Computed values

According to rev-vdW-DF2, PdRb₂F₆ [Fm-3m, #225] (under biaxial strain of -1% in the (001) plane) has a strain energy per atom of 0.428 meV/atom and an average in-plane stress (tensile positive) of -0.312 GPa. According to CHGNet 0.3.0 (machine-learned potential), AlBaGeH [P3m1, #156] has an atomic volume of 22 Å³ per atom. Experimentally, it has a volume of 21.32 Å³/atom (300 K, diffraction). According to PW91, NiCoFe₂ [P4/mmm, #123] (under biaxial strain of -0.5% in the (001) plane) (remark: doubtful) has an atomic volume of 11 Å³ per atom. At the PBEsol level, Mo₂Nb [P-3m1, #164] (under biaxial strain of +3.6% in the (0001) plane) (remark: without LO-TO splitting) shows a highest optical phonon frequency at Γ of 216 cm⁻¹.